Computed values

Formula & Space group & Case & Theory & Remark & Result & lab value \\
\hline
LuRe2FeO8 & P2/c, No. 13 & - & r2SCAN & - & maximum site-projected spin moment 3.790 μ_B & - \\
In2AlSb3 & I-4m2, No. 119 & (001) biaxial strain, ε = -0.5% & PBEsol & - & min. optical phonon freq. at Γ (imag. as negative) 38.13 cm-1 & - \\
Ga2TeSe & P3m1, No. 156 & - & PBE+D3(BJ) & - & volume per atom 27 A^3/atom & - \\
NiMg & Pm-3m, No. 221 & - & MACE-MPA-0 (machine-learned potential) & without LO-TO splitting & maximum zone-center phonon frequency (no LO-TO splitting) 252 cm-1 & - \\
NaInO2 & R-3m & at 20 GPa & WC & - & volume per atom 11 A^3/atom & - \\
Ba2ZrTiO6 & P4/mmm, No. 123 & 8 GPa & r2SCAN & - & calculated VBM–CBM gap 2.8 eV & Ba2ZrTiO6 (alloy, Pm-3m) at ambient pressure: band gap 3.3 eV (diffuse reflectance) \\
α-SnCN2H5I3 & Amm2 & - & PBEsol & - & formation energy -0.5 eV per atom & - \\
sodium manganese(III) oxide & P2/c, No. 13 & (010) biaxial strain, ε = -0.8% & PBEsol & - & d_max from Na to its first coordination shell 2.389 Å; lattice strain perpendicular to the (010) planes 0.453 % & - \\
tetragonal perovskite PbVO3 & - & (001) biaxial strain, ε = +1.5% & r2SCAN & - & magnetic moment 0.0 Bohr magnetons per atom & - \\
alpha-trisilicon tetranitride & P31c, No. 159 & +1% biaxial strain in (0001), no Poisson relaxation & LAK & - & calculated lowest direct band-gap energy E_dir 5.649 eV & unstrained Si3N4 (P31c): optical gap 5.6 eV (powder, diffuse reflectance edge) \\
C3Si & P3m1, No. 156 & under +1.2% shear between [0001] and [1-100] & GW (G0W0 from PBE) & - & calculated lowest direct band-gap energy E_dir 4.537 eV & - \\
PbSi3C4 & P3m1, No. 156 & - & PBEsol & - & directionally averaged hole effective mass (harmonic mean) 0.584 m_e; VRH shear modulus G 130.4 GPa; E_VRH 315.2 GPa; C11 371.1 GPa; C12 96.02 GPa & - \\